Computed values

cubic Sr4Zr3PbO12 (Im-3m, #229)
functional: r2SCAN meta-GGA
V/N: 14 Å^3/atom

CdSnZn2Te4 (I-4)
functional: DFT-LDA
V/N: 32 Å^3/atom

monoclinic arsenic telluride (C2/m, #12)
functional: rVV10
V/N: 30 Å^3/atom

tetragonal Ag2Cu2TiSe4 (I-42m, #121)
functional: HSE06 hybrid DFT
V/N: 23 Å^3/atom

trigonal RbLiZnF6 (P312, #149), uniaxially strained by +1.5% along [0001]
functional: BEEF-vdW
V/N: 17 Å^3/atom

orthorhombic BaSr2CaSe4 (Cmmm, #65)
functional: r2SCAN meta-GGA
V/N: 31 Å^3/atom

CsRbTeF6 (P3), +1% biaxial strain in the (0001) plane
functional: DFT-LDA
V/N: 17 Å^3/atom

tetragonal BaPtSi3 (I4mm, #107)
functional: mBEEF
V/N: 19 Å^3/atom

Ba2AlTaO6 (Fm-3m)
functional: r2SCAN meta-GGA
V/N: 13 Å^3/atom

Ta2AlC MAX phase (P6_3/mmc, #194)
functional: r2SCAN meta-GGA
V/N: 14 Å^3/atom

AgZn5 (P-62m)
functional: HSE06 hybrid DFT
V/N: 15 Å^3/atom

Tl3VSe4 (I-43m), +1.5% biaxial strain in the (111) plane
functional: DFT (PBEsol)
V/N: 28 Å^3/atom

tetragonal ordered Mg0.5Zn0.5O (P4/mmm, #123), uniaxially strained by -1% along [110]
functional: PET-OMAD-S (machine-learned potential)
V/N: 10 Å^3/atom

chalcopyrite zinc silicon nitride
functional: TPSS
V/N: 10 Å^3/atom

tetragonal tantalum phosphide (I4_1md, #109), uniaxially strained by -0.8% along [110]
functional: DFT (PBEsol)
V/N: 15 Å^3/atom

orthorhombic WAlS4 (Cmmm, #65)
functional: r2SCAN-L
V/N: 19 Å^3/atom

cubic Li8Po3Te (Pm-3m, #221)
functional: PET-MAD-S 1.6 (machine-learned potential)
V/N: 25 Å^3/atom

tetragonal ordered Rb0.5K1.5Po (P-4m2, #115)
functional: r2SCAN+D3(BJ)-ATM
V/N: 49 Å^3/atom

cubic TiIrZnAl (F-43m, #216)
functional: DFT (PBEsol)
V/N: 14 Å^3/atom

hexagonal boron phosphide (P6_3/mmc, #194)
functional: vdW-DF3-opt2
V/N: 10 Å^3/atom
observed: BP (F-43m): volume = 11.68 Å³/atom (diffraction)

cubic CsKRbIrH6 (F-43m, #216)
functional: B1WC
V/N: 16 Å^3/atom

cubic Ca2PdAu (Fm-3m, #225), +1% equibiaxial strain in (110)
functional: MS2
V/N: 23 Å^3/atom

tetragonal TiSi4C5 (I-4, #82), +3.6% equibiaxial strain in (001)
functional: revTPSS
V/N: 11 Å^3/atom

hafnon (hafnium silicate), P = 10 GPa
functional: PET-OMAD-S (machine-learned potential)
V/N: 10 Å^3/atom
observed: HfSiO4 (I41/amd) at ambient pressure: volume = 10.73 Å³/atom (diffraction)